First-principles data

Crystal; Symmetry; System; Method; Volume [Å³/atom]; lab value
CsCl-type LuIr; -; -; PET-OMAD-S (machine-learned potential); 18.3; volume 18.46 Å³/atom (diffraction)
cubic strontium chloride; -; at p = 1 GPa; PET-OMAD-S (machine-learned potential); 26.8; SrCl2 (Fm-3m) at ambient pressure: volume 28.30 Å³/atom (diffraction)
3C-silicon carbide; F-43m, cubic; -2.4% [110] uniaxial strain; PBE+D3(BJ); 10.1; unstrained SiC (F-43m): volume 10.35 Å³/atom (diffraction)
zinc-blende CdSe; F-43m; -2.4% uniaxial strain along [001]; DFT-PBEsol; 28.1; unstrained CdSe (P63mc): volume 28.05 Å³/atom (diffraction)